DFT results

Crystal	Space group	System	Functional	Result	expt.
triclinic magnesium tungsten oxide MgW4O12	No. 1	-	harmonic phonons (r²SCAN+U, with PBEsol+U's Born charges)	r2SCAN+U frequency of the lowest zone-center optical mode (imaginary reported as negative) 63 cm-1; ⟨ω_ph⟩ (r2SCAN+U) 383 cm-1; E_ZPE (r²SCAN+U) 71.3 meV atom⁻¹; phonon ω_max (r2SCAN+U) 972 cm-1; harmonic volumetric heat capacity at 298 K (r2SCAN+U) 2.52 MJ/(m³·K)	-
monoclinic calcium vanadium oxide CaV2O4	No. 4	-	harmonic phonons (r²SCAN+U, with PBEsol+U's Born charges)	r2SCAN+U frequency of the lowest zone-center optical mode (imaginary reported as negative) 145 cm-1; highest zone-centre mode frequency from r²SCAN+U, neglecting LO–TO splitting 599 cm-1; lowest vibrational frequency among modes that double the unit cell (r2SCAN with Hubbard U, negative for an unstable mode) 40 cm-1; lowest phonon frequency ω_min in r2SCAN+U (negative if imaginary, otherwise set to 0) 0 cm-1; phonon ω_max (r2SCAN+U) 666 cm-1; ⟨ω_ph⟩ (r2SCAN+U) 362 cm-1	-
monoclinic vanadium oxide V2O5	No. 14	-	r²SCAN+U, harmonic	r2SCAN+U frequency of the lowest zone-center optical mode (imaginary reported as negative) 61 cm-1; highest zone-centre mode frequency from r²SCAN+U, neglecting LO–TO splitting 1080 cm-1; lowest vibrational frequency among modes that double the unit cell (r2SCAN with Hubbard U, negative for an unstable mode) 45 cm-1; lowest phonon frequency ω_min in r2SCAN+U (negative if imaginary, otherwise set to 0) 0 cm-1; phonon ω_max (r2SCAN+U) 1086 cm-1; ⟨ω_ph⟩ (r2SCAN+U) 413 cm-1	V2O5 (layered V2O5 (PDF 41-1426), Pmmn): highest zone-centre phonon = 996 cm⁻¹ (powder, operando Raman spectroscopy)
tetragonal thallium copper oxide TlCuO	No. 119	-	r²SCAN+U, harmonic	r2SCAN+U frequency of the lowest zone-center optical mode (imaginary reported as negative) 9 cm-1; highest zone-centre mode frequency from r²SCAN+U, neglecting LO–TO splitting 554 cm-1; lowest vibrational frequency among modes that double the unit cell (r2SCAN with Hubbard U, negative for an unstable mode) -6 cm-1; phonon ω_max (r2SCAN+U) 575 cm-1	-
LiNiAsO4	P4122	-	harmonic phonons (r²SCAN+U, with PBEsol+U's Born charges)	r2SCAN+U frequency of the lowest zone-center optical mode (imaginary reported as negative) 140 cm-1; highest zone-centre mode frequency from r²SCAN+U, neglecting LO–TO splitting 834 cm-1; lowest vibrational frequency among modes that double the unit cell (r2SCAN with Hubbard U, negative for an unstable mode) 82 cm-1; lowest phonon frequency ω_min in r2SCAN+U (negative if imaginary, otherwise set to 0) 0 cm-1; phonon ω_max (r2SCAN+U) 879 cm-1; ⟨ω_ph⟩ (r2SCAN+U) 406 cm-1	-
orthorhombic magnesium manganese oxide MgMn2O4	No. 57	-	harmonic phonons (r²SCAN+U, with PBEsol+U's Born charges)	r2SCAN+U frequency of the lowest zone-center optical mode (imaginary reported as negative) 47 cm-1; highest zone-centre mode frequency from r²SCAN+U, neglecting LO–TO splitting 694 cm-1; lowest vibrational frequency among modes that double the unit cell (r2SCAN with Hubbard U, negative for an unstable mode) 35 cm-1; lowest phonon frequency ω_min in r2SCAN+U (negative if imaginary, otherwise set to 0) 0 cm-1; phonon ω_max (r2SCAN+U) 717 cm-1; ⟨ω_ph⟩ (r2SCAN+U) 364 cm-1	-
rock-salt CoO	Fm-3m	-	harmonic phonons (r²SCAN+U, with PBEsol+U's Born charges)	r2SCAN+U frequency of the lowest zone-center optical mode (imaginary reported as negative) 306 cm-1; highest zone-centre mode frequency from r²SCAN+U, neglecting LO–TO splitting 371 cm-1; lowest vibrational frequency among modes that double the unit cell (r2SCAN with Hubbard U, negative for an unstable mode) 150 cm-1; lowest phonon frequency ω_min in r2SCAN+U (negative if imaginary, otherwise set to 0) 0 cm-1; phonon ω_max (r2SCAN+U) 552 cm-1; ⟨ω_ph⟩ (r2SCAN+U) 296 cm-1	highest zone-centre phonon = 335.2 cm⁻¹ (295 K, infrared reflectivity)
GaVO4	P3121	element: V	r²SCAN+U, harmonic	r2SCAN+U frequency of the lowest zone-center optical mode (imaginary reported as negative) 31 cm-1; highest zone-centre mode frequency from r²SCAN+U, neglecting LO–TO splitting 995 cm-1; lowest vibrational frequency among modes that double the unit cell (r2SCAN with Hubbard U, negative for an unstable mode) 25 cm-1; phonon ω_max (r2SCAN+U) 1005 cm-1	-